First-principles data

[rVV10] LiSO3F [C2/m, monoclinic], -1.5% biaxial strain in the (001) plane: cell volume per atom = 12.4 Å3/atom [lab value: unstrained LiSO3F (C2/m): volume 13.50 Å³/atom (diffraction)]
[HSE06 hybrid DFT] BiRhS [P213, cubic]: cell volume per atom = 19.3 Å3/atom
[SevenNet-0 (machine-learned potential)] Al2Ga2N3As [P3m1] (remark: doubtful: it relaxed to a cell whose proportions differ from the given one's by over 8%): cell volume per atom = 13.4 Å3/atom
[MACE-MPA-0+D3(BJ) (machine-learned potential)] TaGaBa2O6 [Fm-3m, cubic]: cell volume per atom = 13.3 Å3/atom
[EAM (force field)] L12 Pd3Ti [Pm-3m, cubic]: cell volume per atom = 15.7 Å3/atom [lab value: volume 13.94 Å³/atom (diffraction)]
[r²SCAN+rVV10] AlCoIrTa [R3m, rhombohedral]: cell volume per atom = 14.2 Å3/atom
[SCAN+rVV10] RhTiAs [F-43m, cubic]: cell volume per atom = 16.4 Å3/atom [lab value: RhTiAs (Pnma): volume 14.88 Å³/atom (diffraction)]
[HISS+SOC] Sc4AlN5 [I4/m]: cell volume per atom = 10.7 Å3/atom
[vdW-DF3-opt1] MoPt2Au2 [P-3m1], +2% uniaxial strain along [1-100]: cell volume per atom = 16.1 Å3/atom
[GFN1-xTB (tight binding)] Ge3Si6C [Cm], -3% uniaxial strain along [001]: cell volume per atom = 20.2 Å3/atom
[DFT-LDA] Sn4ZnSe5 [I4, tetragonal]: cell volume per atom = 24.6 Å3/atom
[SOGGA] rock-salt ScN, +1.5% uniaxial strain along [111]: cell volume per atom = 11.2 Å3/atom [lab value: unstrained ScN (Fm-3m): volume 11.46 Å³/atom (diffraction)]